Calculated properties

Q: What does PBEsol give for Ag4 Co1 Cu3 in P3m1, No. 156 ((10-10)-plane biaxial strain: +1.5%)?
A: The volume is 14 Å³/atom.

Q: What does PBEsol give for Al3 Fe5 in Cmmm, No. 65 (-0.75% strain applied along the [001] axis)?
A: The reflectance at 589 nm is 57.67 %, the refractive index at 589 nm is 3.239, the extinction coefficient at 589 nm is 3.555, the refractive index at 193 nm is 1.832 and the extinction coefficient at 193 nm is 1.972.

Task: estimate the r2SCAN+rVV10 result for Y4PtTe3 in Cmmm.
Answer: density of states within about 0.2 eV of the Fermi level 0.572 states/eV per atom

Q: What does SevenNet-l3i5 (machine-learned potential) give for CaV2O6 in P4/mmm (remark: without LO-TO splitting)?
A: The highest zone-center phonon frequency is 721 cm-1.
Measurements on CaV2O6 (C2/m) find a highest zone-centre phonon of 958 cm⁻¹ (powder, Raman spectroscopy).

Q: What does PBEsol give for Cu2SiTe3 in Imm2?
A: The elastic Debye temperature is 239.6 K.

Task: estimate the EV93 result for Co3 Hf2 Y1 in P4/mmm, No. 123 (remark: doubtful).
Answer: net magnetic moment 0.4 μB/atom

Task: estimate the HSE06 result for ordered Ga0.625Al0.375As in R3m, No. 160 (+1% strain applied along the [11-20] axis).
Answer: computed smallest direct gap 1.573 eV

Task: estimate the HSE06 result for FeRh2Al3 in P4/mmm.
Answer: computed band gap 0.0 eV

Q: What does r2SCAN give for 211 MAX phase Ti2AlC?
A: The elastic constant C33 is 295.0 GPa, the elastic constant C44 is 119.8 GPa, the Poisson's ratio (Hill average) is 0.169, the longitudinal speed of sound in a polycrystal is 8.810 km/s, the transverse speed of sound in a polycrystal is 5.559 km/s and the elastic Debye temperature is 758.2 K.
In experiments on it, the Poisson's ratio is 0.19 (polycrystal, ultrasonic speeds of sound), the longitudinal speed of sound is 8500 m/s, or 8.5 km/s (211 MAX phase), the transverse speed of sound is 5.423 km/s (polycrystal, resonant ultrasound spectroscopy) and the Debye temperature is 746 K (211 MAX phase, calorimetric).

Q: What does BEEF-vdW give for Fe5 Mn1 in Amm2, No. 38?
A: The density of states within about 0.2 eV of the Fermi level is 1.207 states/eV per atom, the spin polarisation near the Fermi level is -1.26 % and the largest spin moment on one atom is 0.418 μB.

Q: What does r2SCAN give for Mg2Si in Fm-3m (+2.4% uniaxial strain along [111])?
A: The lowest optical phonon at the zone centre (negative if imaginary) is 256.6 cm⁻¹.

Task: estimate the AM05 result for La1 O6 Sn2 Ta1 in R-3, No. 148.
Answer: hole mass (harmonic mean over directions) 0.680 m_e

Q: What does r2SCAN give for Ba2 Mn1 O8 P2 in C2/m, No. 12?
A: The mean electron effective mass is 1.24 m_e.

Task: estimate the TPSS result for bismuth orthoniobate in P2/c, No. 13 (remark: doubtful: it includes the strain energy of another functional's geometry).
Answer: formation energy -2.2 eV/atom

Task: estimate the PBEsol result for La2 O4 Pt1 in I4/mmm, No. 139.
Answer: volume 15 Å³/atom

Q: What does MS0 give for C1 Cr1 Ti1 Zr1 in P-6m2, No. 187 (remark: doubtful)?
A: The computed band gap is 0.0 eV.

Task: estimate the GFN1-xTB (tight binding) result for ordered Al0.6Ga0.4P0.4As0.6 in Cm, No. 8.
Answer: elastic Debye temperature 348.5 K

Task: estimate the MACE-MPA-0 (machine-learned potential) result for Al1 B1 In1 P3 in Imm2, No. 44 (remark: without LO-TO splitting).
Answer: highest zone-center phonon frequency 463 cm-1

Q: What does r2SCAN give for Sc2MnCdC in P4/mmm (on the lattice of Sc2MnAuC) (remark: doubtful)?
A: The density of states within about 0.2 eV of the Fermi level is 0.574 states/eV per atom.

Q: What does GFN1-xTB (tight binding) give for 2H-niobium(IV) sulfide (-2% strain applied along the [11-20] axis) (remark: doubtful: this method may have relaxed the cell to another structure than the given one)?
A: The density of states within about 0.2 eV of the Fermi level is 1.344 states/eV per atom, the energy relative to the unstrained cell is 0.327 meV/atom and the uniaxial stress, positive in tension is -1.688 GPa.

Q: What does r2SCAN give for Co3 Ir1 Sb4 Ti4 in P-43m, No. 215?
A: The hole mass (harmonic mean over directions) is 0.664 m_e and the median energy of the optical transitions is 3.099 eV.

Q: What does r2SCAN give for Mg2 O6 Pb1 Zr1 in R3, No. 146?
A: The volume is 12 Å³/atom.

Task: estimate the MACE-MPA-0 (machine-learned potential) result for Ag3 Co5 in Pmm2, No. 25.
Answer: formation energy 0.4 eV/atom

Q: What does MACE-MPA-0 (machine-learned potential) give for Co3 Fe1 Pd1 in P-1, No. 2 (+1.5% strain applied along the [010] axis)?
A: The energy relative to the unstrained cell is 1.561 meV/atom and the uniaxial stress, positive in tension is 2.761 GPa.

Q: What does WC give for O6 Pd1 Ta2 in P4_2/mnm, No. 136?
A: The density of states within about 0.4 eV of the Fermi level is 0.475 states/eV per atom.

Q: What does PET-OMat-S (machine-learned potential) give for Cd1 Mn1 Zr2 in P4/mmm, No. 123 (at 7.5 GPa)?
A: The volume is 18 Å³/atom.

Task: estimate the r2SCAN result for Cu3 Pt4 W1 in I4/mmm, No. 139.
Answer: density of states within about 0.2 eV of the Fermi level 0.442 states/eV per atom

Task: estimate the GFN1-xTB (tight binding) result for Pt2 Se3 in R-3m, No. 166 ((0001)-plane biaxial strain: -3%).
Answer: density of states within about 0.2 eV of the Fermi level 0.294 states/eV per atom

Q: What does PBEsol+DMFT give for Br6 Nb1 V1 in Fm-3m, No. 225 (at 3 GPa)?
A: The largest lasting moment of a d shell in the paramagnet is 2.885 μB and the largest instantaneous moment of a d shell is 3.014 μB.

Q: What does PBEsol give for MnPd11 in Immm (+1.6% biaxial strain in the (001) plane) (remark: not the ground state)?
A: The net magnetic moment is 0.4 μB/atom.

Q: What does PBEsol give for Ag3 Au1 Ca1 in I4mm, No. 107?
A: The lowest optical phonon at the zone centre (negative if imaginary) is 73.54 cm⁻¹.

Q: What does LDA give for Ba1 N1 Pt1 in P4_2/mmc, No. 131?
A: The elastic constant C33 is 141.7 GPa, the elastic constant C44 is 37.55 GPa, the Poisson's ratio (Hill average) is 0.312, the longitudinal speed of sound in a polycrystal is 4.362 km/s, the transverse speed of sound in a polycrystal is 2.280 km/s and the elastic Debye temperature is 279.6 K.